Computed values

| formula | space group | system | observed | functional | result |
|---|---|---|---|---|---|
| RbKCdO2 | No. 107 | - | - | hybrid DFT (HSE06) | formation energy per atom -1.05 eV/atom |
| Hf2Ir3Ni3 | Pmmm | - | - | PBEsol+DMFT | maximum PM-phase persistent d-shell moment 0.148 μ_B; max. d-shell μ_inst 1.045 μ_B; m*/m_band 1.305 |
| CoAgPtNiAl4 | Pmm2 | 2 + 2 superlattice | - | DFT (PBEsol) | average volume per atom 13.3 Å^3/atom |
| SbTeSe | No. 12 | - | - | PET-MAD-S 1.6 (machine-learned potential) | average volume per atom 33.9 Å^3/atom |
| ST12 Si | - | - | Si (Fd-3m): volume = 20.02 Å³/atom (298 K, diffraction) | vdW-DF3-opt1 | average volume per atom 18.2 Å^3/atom |
| MoWIrCo | No. 123 | superlattice, 1/1 stacking | - | PET-OMat-S (machine-learned potential) | isotropic shear modulus μ (Hill approximation) 132.0 GPa; modulus of elasticity (Hill average) 342.6 GPa; single-crystal elastic constant C11 366.0 GPa; single-crystal elastic constant C12 258.8 GPa; single-crystal elastic constant C13 209.4 GPa; single-crystal elastic constant C33 457.1 GPa |
| YLuGe2 | No. 57 | superlattice, 2/2 stacking | - | hybrid DFT (HSE06) | formation energy per atom -0.94 eV/atom |
| WNi3 | No. 123 | - | - | DFT (r2SCAN) | electronic density of states near the Fermi level (within about 0.4 eV) 1.441 states/eV per atom |